Calculated properties

We ran r2SCAN on Tm5AsS4 (#71) and found that its cell volume per atom is 20.5 A^3/atom.
As measured, Sr2Nb2O7 (Cmc21) has a volume of 13.58 Å³/atom (diffraction). We ran r2SCAN on layered perovskite Sr2Nb2O7 (#36) and found that its cell volume per atom is 13.9 A^3/atom.
We ran r2SCAN on Y3GaO6 (#36) and found that its cell volume per atom is 13.3 A^3/atom.
We ran r2SCAN+U on CoMnV4O12 (#5) and found that its cell volume per atom is 13.7 A^3/atom.
When ZrSi (Cmcm) is measured, the volume is 17.49 Å³/atom (diffraction). When β-ZrSi (#63) is calculated with r2SCAN, the cell volume per atom is 17.6 A^3/atom.
When Ca3Ag3Al8 (#71) is calculated with r2SCAN, the cell volume per atom is 20.2 A^3/atom.
Measurements on KNa3WO5 (C2/m) find a volume of 15.13 Å³/atom (diffraction). When KNa3WO5 (#12) is calculated with r2SCAN, the cell volume per atom is 14.6 A^3/atom.
We ran r2SCAN on CaNi4In6 (#121) and found that its cell volume per atom is 19.2 A^3/atom.